Crystal, Symmetry, System, Theory, Remark, Volume [Å³/atom], lab value
Zr₂Nb₃C₂N₃, "Cm, monoclinic", uniaxial [100] strain of +3%, PET-OMAD-S (machine-learned potential), -, 11.4, -
CuSiSb₂, "P4/mmm, tetragonal", P = 2 GPa, DFT-PBE, -, 20.3, -
Mg₂ZnO₃, "P3̄m1, trigonal", -, BLYP, -, 11.9, -
RbScTi₂O₆, "I4̄2m, tetragonal", -, DFT-PBE, -, 11.6, -
HfSnSe₂Te₂, "Pm, monoclinic", +2.4% (100) biaxial strain, r²SCAN+D3(BJ), -, 30.1, -
Ta₆Co₇, "R3̄m, rhombohedral", -, EAM (force field), -, 14.0, -
NbW2PdSi5, Cm, -, DFT-PBEsol, -, 14.1, -
Sr2HfRuO6, C2/m, +4.5% biaxial strain in the (001) plane, MACE-MPA-0 (machine-learned potential), -, 13.9, -
HfZrO4, Cmmm, +0.8% uniaxial strain along [001], DFT-PBEsol, -, 12.6, -
W₃NbS₄Te₄, "P3m1, trigonal", -, PBE+D3(BJ), -, 20.8, -
HfSnS₂Se₂, "Pm, monoclinic", +1.6% (100) biaxial strain, PET-OMAD-S+D3(BJ) (machine-learned potential), -, 22.6, -
hcp La, P63/mmc, -1.2% uniaxial strain along [11-20], PET-MAD-S 1.6 (machine-learned potential), doubtful: it relaxed to a cell whose proportions differ from the given one's by over 8%, 36.6, unstrained La (Fm-3m): volume = 37.13 Å³/atom (diffraction)
Ag2CuSn, Fm-3m, -, DFT-PBEsol, -, 17.0, -
CoNi, "R3̄m, rhombohedral", -, WC, -, 10.4, -
In₂GaSb₂As, "Imm2, orthorhombic", -, DFT-PBEsol, -, 30.4, -
KNbS₃, "R3m, rhombohedral", -, DFT-r2SCAN, -, 23.9, -
Sr2ZrTiO6, I4/m, -, DFT-PBE, -, 13.1, -
C16 Al₂Cu, -, P = 6 GPa, EAM (force field), -, 14.1, Al2Cu (I4/mcm) at ambient pressure: volume = 14.96 Å³/atom (diffraction)
zirconia (ZrO₂), "Pbcn, orthorhombic", -, SCAN, -, 12.4, ZrO2 (P21/c): volume = 11.70 Å³/atom (diffraction)
Fe₂AuGa, "Fm3̄m, cubic", -, DFT-PBEsol, -, 13.4, -
Ba₄Ta₂O₉, "P6₃/m, hexagonal", +1.2% (0001) biaxial strain, DFT-PBEsol, -, 17.6, unstrained Ba4Ta2O9 (P63/m): volume = 17.83 Å³/atom (diffraction)
TiGe₃O₈, "Immm, orthorhombic", -, DFT-PBE, -, 10.0, -
BaYbPBr, R3m, -, PET-OMat-S (machine-learned potential), doubtful: it relaxed to a cell whose proportions differ from the given one's by over 8%, 29.4, -
Si5C4Ge, P3m1, -, DFT (LDA), -, 12.1, -